Calculated properties

GdRh3B2 in No. 191 | r²SCAN | highest magnetic moment on any atom: 7.18 Bohr magnetons | spontaneous magnetization: 1.08 T | magnitude of the spin polarisation P at the Fermi energy: 8 % | energy of the lowest non-ferromagnetic order relative to the ferromagnetic state: 15 meV per magnetic atom; vs measured: saturation moment per atom = 1.283 μB
UReB2 in No. 62 | r²SCAN | highest magnetic moment on any atom: 1.36 Bohr magnetons | spontaneous magnetization: 0.00 T | magnitude of the spin polarisation P at the Fermi energy: 0.0 % | energy of the lowest non-ferromagnetic order relative to the ferromagnetic state: -20 meV per magnetic atom
Li2Ni2CoO5 in No. 12 | r²SCAN+U | highest magnetic moment on any atom: 1.44 Bohr magnetons | magnitude of the spin polarisation P at the Fermi energy: 100 %
NaMn2SbS in No. 99 | r²SCAN | highest magnetic moment on any atom: 3.86 Bohr magnetons | magnitude of the spin polarisation P at the Fermi energy: 0.0 % | energy of the lowest non-ferromagnetic order relative to the ferromagnetic state: -345.9 meV per magnetic atom